Simulation summary

crystal & symmetry & method & remark & bulk modulus B [GPa] & measured \\
\hline
Ti$_6$InGaSe & No. 216 & MACE-MPA-0+D3(BJ) (machine-learned potential) & - & 123 & - \\
RuCo$_2$Al & No. 225 & PET-OMat-S (machine-learned potential) & - & 186 & - \\
Ti$_8$Cd$_2$CuAg & No. 25 & PET-OMat-S (machine-learned potential) & doubtful: it relaxed to a cell whose proportions differ from the given one's by over 8% & 98 & - \\
HgSe & No. 36 & DFT-PBEsol & - & 51 & HgSe (F-43m): bulk modulus 50 GPa \\
La$_2$Pt$_2$Si$_3$Ge & No. 38 & PET-OMat-S (machine-learned potential) & - & 109 & - \\
ZrHf$_2$S$_6$ & No. 162 & SevenNet-0+D3(BJ) (machine-learned potential) & - & 44 & - \\
Hg$_2$GePbP$_4$ & No. 82 & MACE-MPA-0 (machine-learned potential) & - & 54 & - \\
WPt$_8$ & No. 139 & EAM (force field) & - & 247 & - \\
Ir$_2$CuZn & No. 99 & PET-OMAD-S (machine-learned potential) & - & 206 & - \\
W$_3$Mo$_3$Al$_2$ & No. 25 & EAM (force field) & - & 262 & - \\
TaPt$_2$ & No. 62 & DFT-PBEsol & - & 279 & - \\
GaB5P6 & P3m1 & DFT-HSE06 & - & 149 & - \\
La$_5$Ta$_2$O$_{12}$ & No. 12 & MACE-MPA-0 (machine-learned potential) & - & 122 & - \\
Ti2MoAl3 & Cmmm & DFT-PBEsol & - & 140 & - \\
Ru$_3$Pt$_5$ & No. 123 & DFT-PBEsol & - & 307 & - \\
Sc$_2$HfSiO$_7$ & No. 8 & DFT-PBEsol & - & 129 & - \\